According to PET-OMat-S (machine-learned potential), potassium fluorotitanate (K₂TiF₆) in P-3m1 has an average volume per atom of 15.6 A^3/atom. In experiments on it, the volume is 14.63 Å³/atom (diffraction).

According to GGA-PBE, InBP2 in R3m (+3% biaxial strain in the (10-10) plane, other dimensions held) has a density of states within about 0.2 eV of the Fermi energy of 0.051 states/eV per atom, an E_strained − E_unstrained of 20.89 meV per atom and an average of the two in-plane principal stresses (tension taken as positive) of 5.697 GPa.